DFT results

Q: What does PBEsol give for ordered NaCl0.5I0.5 (I-42d)?
A: The G_Hill is 1.78 GPa, the E_Hill is 5.11 GPa, the elastic stiffness constant C11 is 16.46 GPa, the elastic stiffness constant C12 is 13.94 GPa, the elastic stiffness constant C13 is 13.59 GPa and the elastic stiffness constant C33 is 13.07 GPa.

Task: estimate the PBEsol result for ordered Mg0.25Cd0.25Hg0.5Te (P3m1).
Answer: G_Hill 12.65 GPa, E_Hill 34.32 GPa, elastic stiffness constant C11 58.47 GPa, elastic stiffness constant C12 34.39 GPa, elastic stiffness constant C13 26.64 GPa and elastic stiffness constant C33 66.40 GPa

Task: estimate the SevenNet-l3i5 (machine-learned potential) result for La3GaO (Pm-3m).
Answer: G_Hill 18.51 GPa, E_Hill 50.44 GPa, elastic stiffness constant C11 90.67 GPa, elastic stiffness constant C12 46.38 GPa, elastic stiffness constant C44 16.42 GPa and Poisson's ratio (Hill) 0.362

Q: What does SevenNet-l3i5 (machine-learned potential) give for ZrTi5AgIn (Pmm2)?
A: The G_Hill is 21.42 GPa, the E_Hill is 60.30 GPa, the frequency of the highest optical mode at Γ in the computed cell is 207.0 cm⁻¹, the mixing energy relative to Zr6AgIn and Ti6AgIn in the Pm-3 structure is 16.82 meV per atom, the Poisson's ratio (Hill) is 0.407 and the aggregate compressional wave velocity VP is 4.681 km s⁻¹.

Task: estimate the EAM (force field) result for Ag4Al (Immm).
Answer: G_Hill 29.96 GPa, E_Hill 81.51 GPa, Poisson's ratio (Hill) 0.360, aggregate compressional wave velocity VP 3.903 km s⁻¹, S-wave velocity of the polycrystalline material 1.824 km s⁻¹ and Debye temperature (elastic) 238.2 K

Q: What does PET-OMAD-S (machine-learned potential) give for Sc3AlO (Pm-3m)?
A: The G_Hill is 67.80 GPa, the E_Hill is 165.1 GPa, the elastic stiffness constant C11 is 183.4 GPa, the elastic stiffness constant C12 is 54.51 GPa, the elastic stiffness constant C44 is 70.15 GPa and the Poisson's ratio (Hill) is 0.218.

Q: What does SevenNet-l3i5 (machine-learned potential) give for Zr6PtBiSb (P-6)?
A: The G_Hill is 27.32 GPa, the E_Hill is 75.66 GPa, the frequency of the highest optical mode at Γ in the computed cell is 205.1 cm⁻¹, the mixing energy relative to Zr6PtSb2 and Zr6PtBi2 in the P-62m structure is -5.221 meV per atom, the Poisson's ratio (Hill) is 0.385 and the aggregate compressional wave velocity VP is 4.083 km s⁻¹.

Q: What does MACE-MPA-0+D3(BJ) (machine-learned potential) give for BaAl2S4 (I422)?
A: The G_Hill is 24.53 GPa, the E_Hill is 62.00 GPa, the elastic stiffness constant C11 is 69.61 GPa, the elastic stiffness constant C12 is 25.83 GPa, the elastic stiffness constant C13 is 26.39 GPa and the elastic stiffness constant C33 is 102.9 GPa.

Q: What does PBEsol give for antifluorite dimagnesium germanide (Fm-3m)?
A: The G_Hill is 43.63 GPa, the E_Hill is 102.8 GPa, the elastic stiffness constant C11 is 113.6 GPa, the elastic stiffness constant C12 is 23.19 GPa, the elastic stiffness constant C44 is 42.61 GPa and the Poisson's ratio (Hill) is 0.179.
When it is measured, the shear modulus is 46.9 GPa (single crystal, isotropic average of measured single-crystal elastic constants), the C11 is 117.9 GPa, the C12 is 23 GPa (single crystal, 298 K, adiabatic) and the C44 is 46.5 GPa (sound velocities).

Q: What does PBEsol give for Hg2MgTe3 (Imm2)?
A: The G_Hill is 12.93 GPa, the E_Hill is 34.99 GPa, the Poisson's ratio (Hill) is 0.353, the aggregate compressional wave velocity VP is 2.942 km s⁻¹ and the S-wave velocity of the polycrystalline material is 1.404 km s⁻¹.

Task: estimate the PET-OMat-S (machine-learned potential) result for YLuO3 (R32).
Answer: G_Hill 68.18 GPa, E_Hill 176.9 GPa, elastic stiffness constant C11 264.8 GPa, elastic stiffness constant C12 129.7 GPa, elastic stiffness constant C13 92.83 GPa and elastic stiffness constant C33 185.2 GPa

Q: What does PET-OMat-S (machine-learned potential) give for Li3AgBr3I (Cm)?
A: The G_Hill is 5.99 GPa, the E_Hill is 16.28 GPa, the Poisson's ratio (Hill) is 0.360, the aggregate compressional wave velocity VP is 2.759 km s⁻¹, the S-wave velocity of the polycrystalline material is 1.291 km s⁻¹ and the Debye temperature (elastic) is 141.4 K.